Computed values

| compound | symmetry | system | method | result | measured |
|---|---|---|---|---|---|
| HfTaNbN3 | I4mm | - | PET-MAD-S 1.6 (machine-learned potential) | Hill-averaged shear modulus GH 123.0 GPa; E_VRH 316.8 GPa; second-order elastic constant C11 429.4 GPa; second-order elastic constant C12 255.5 GPa; second-order elastic constant C13 115.2 GPa; second-order elastic constant C33 426.3 GPa | - |
| Ta2Si (ditantalum silicide) | I4/mcm | - | PET-OMAD-S (machine-learned potential) | Hill-averaged shear modulus GH 90.96 GPa; E_VRH 235.7 GPa; second-order elastic constant C11 292.9 GPa; second-order elastic constant C12 155.9 GPa; second-order elastic constant C13 142.5 GPa; second-order elastic constant C33 263.9 GPa | - |
| B1 sodium bromide | - | - | GGA-PBE | Hill-averaged shear modulus GH 11.29 GPa; E_VRH 28.41 GPa; second-order elastic constant C11 38.79 GPa; second-order elastic constant C12 9.93 GPa; second-order elastic constant C44 9.58 GPa; largest normal-mode wavenumber at the simulation cell's Brillouin-zone center 137.4 1/cm | shear modulus 11.4 GPa, Young's modulus 29 GPa, C11 40.37 GPa (single crystal, 298 K), C12 10.01 GPa (cubic, single crystal, 300 K), C44 9.7 GPa (rock-salt, single crystal, 293 K) |
| InBN2 | P-4m2 | - | PET-OMAD-S (machine-learned potential) | Hill-averaged shear modulus GH 118.6 GPa; E_VRH 300.2 GPa; second-order elastic constant C11 394.7 GPa; second-order elastic constant C12 71.25 GPa; second-order elastic constant C13 146.4 GPa; second-order elastic constant C33 416.6 GPa | - |
| rutile SnO2 | P42/mnm | at 4 GPa | GGA-PBEsol | Hill-averaged shear modulus GH 85.86 GPa; E_VRH 226.8 GPa; second-order elastic constant C11 243.1 GPa; second-order elastic constant C12 190.3 GPa; second-order elastic constant C13 160.5 GPa | SnO2 (P42/mnm) at ambient pressure: shear modulus 101.7 GPa, Young's modulus 263 GPa (298 K), C11 261.7 GPa (single crystal), C12 177.2 GPa (single crystal), C13 155.5 GPa (single crystal) |
| thallium indium disulfide-II | R-3m | - | PET-OMAD-S (machine-learned potential) | Hill-averaged shear modulus GH 24.38 GPa; E_VRH 63.37 GPa; second-order elastic constant C11 87.80 GPa; second-order elastic constant C12 37.72 GPa; second-order elastic constant C13 35.89 GPa; second-order elastic constant C33 80.05 GPa | - |
| zirconium titanium nitride (Zr3TiN4) | Pm-3m | - | PET-OMAD-S (machine-learned potential) | Hill-averaged shear modulus GH 135.4 GPa; E_VRH 342.0 GPa; largest normal-mode wavenumber at the simulation cell's Brillouin-zone center 528.6 1/cm; formation energy referenced to the Fm-3m phases of TiN and ZrN 51.50 meV per atom; ν (Hill average) 0.263; polycrystalline longitudinal sound velocity 7.774 km/s | - |
| HfMoN | P3m1 | - | PET-OMAD-S (machine-learned potential) | Hill-averaged shear modulus GH 92.05 GPa; E_VRH 243.6 GPa; second-order elastic constant C11 393.2 GPa; second-order elastic constant C12 125.5 GPa; second-order elastic constant C13 157.5 GPa; second-order elastic constant C33 398.0 GPa | - |
| Cu3AsS4 | I-42m | - | PET-MAD-S 1.6 (machine-learned potential) | Hill-averaged shear modulus GH 32.55 GPa; E_VRH 85.92 GPa; second-order elastic constant C11 105.2 GPa; second-order elastic constant C12 66.44 GPa; second-order elastic constant C13 66.88 GPa; second-order elastic constant C33 105.2 GPa | Cu3AsS4 (phase not stated): shear modulus 47.5 GPa (298 K, ultrasound), Young's modulus 132 GPa (298 K) |
| rutile GeO2 | P42/mnm | at 4 GPa | PET-OMAD-S (machine-learned potential) | Hill-averaged shear modulus GH 122.2 GPa; E_VRH 314.7 GPa; second-order elastic constant C11 289.3 GPa; second-order elastic constant C12 219.5 GPa; second-order elastic constant C13 174.7 GPa; second-order elastic constant C33 551.5 GPa | GeO2 (P42/mnm) at ambient pressure: C11 337.2 GPa (single crystal, ultrasonics), C12 188.2 GPa (single crystal, ultrasonics), C33 599.4 GPa (single crystal, ultrasonics); GeO2 (rutile structure, P42/mnm) at ambient pressure: C13 187.4 GPa (298 K); GeO2 (tetragonal, P42/mnm) at ambient pressure: shear modulus 150 GPa, Young's modulus 378 GPa (isotropic average) |
| CoPtNiAl3 intermetallic | P4mm | - | PET-OMat-S (machine-learned potential) | Hill-averaged shear modulus GH 64.25 GPa; E_VRH 171.4 GPa; second-order elastic constant C11 235.2 GPa; second-order elastic constant C12 121.7 GPa; second-order elastic constant C13 157.2 GPa; second-order elastic constant C33 200.6 GPa | - |
| RhNiAg2 intermetallic | P4/mmm | - | MACE-MPA-0 (machine-learned potential) | Hill-averaged shear modulus GH 47.12 GPa; E_VRH 125.2 GPa; second-order elastic constant C11 207.8 GPa; second-order elastic constant C12 65.17 GPa; second-order elastic constant C13 100.7 GPa; second-order elastic constant C33 153.2 GPa | - |